DFT results

MgGeO3 in Pmma by HLE16 -> mean electron effective mass 0.46 electron masses
YSi2 in P6/mmm, +1.2% uniaxial strain along [1-100] by LDA -> computed band gap 0.0 eV [experiment: unstrained YSi2 (phase not stated): band gap = 0 eV (metallic, no gap)]
ordered Sr$_2$PBr$_{0.5}$I$_{0.5}$ in R$\bar{3}$m by r²SCAN+SOC -> volume 33 Å³ per atom
Cs$_3$AuO in Pm$\bar{3}$m by HSE06 (remark: doubtful) -> computed smallest direct gap 0.826 eV
AlB2-type HfB$_2$ in P6/mmm, +2.25% biaxial strain in the (10-10) plane by HSE06 -> volume 10 Å³ per atom [experiment: unstrained HfB2 (P6/mmm): volume = 9.90 Å³/atom (diffraction)]
ordered Cs$_{0.5}$K$_{0.5}$S in Imm2 by GAM -> volume 40 Å³ per atom
Ga in Cmcm by LDA -> computed band gap 0.0 eV [experiment: Ga (phase not stated): band gap = 0 eV (a metal, no gap)]
KLaO$_2$ in R3m by r2SCAN -> volume 19 Å³ per atom [experiment: KLaO2 (R-3m): volume = 18.49 Å³/atom (diffraction)]
TlLaF$_4$ in P4/mmm by PET-MAD-S 1.6 (machine-learned potential) -> formation energy -3.6 eV per atom
BaYZn in P4/mmm by PBEsol -> lowest optical phonon at the zone centre (negative if imaginary) 40.09 cm⁻¹
NbRhCu$_4$ in F$\bar{4}$3m, at 9 GPa by PET-MAD-S 1.6 (machine-learned potential) -> lowest optical phonon at the zone centre (negative if imaginary) 119.2 cm⁻¹
CrPt$_5$ in P$\bar{6}$2m by SevenNet-l3i5 (machine-learned potential) (remark: not the ground state) -> lowest optical phonon at the zone centre (negative if imaginary) 62.20 cm⁻¹
Ta8Ge3C in P422 by r2SCAN -> density of states within about 0.4 eV of the Fermi level 0.471 states/eV per atom
ScRhIr$_2$ in P4/mmm by optB88-vdW -> volume 15 Å³ per atom
CaAl2Se4 in I422 by PBEsol -> shear modulus (Hill average) 21.30 GPa, Young's modulus (Hill average) 53.83 GPa, elastic constant C11 49.35 GPa, elastic constant C12 30.27 GPa, elastic constant C13 19.65 GPa
Ta$_4$InGeN$_2$ in P$\bar{6}$m2, on the lattice of V4InGeN2 by HISS -> density of states within about 0.2 eV of the Fermi level 0.297 states/eV per atom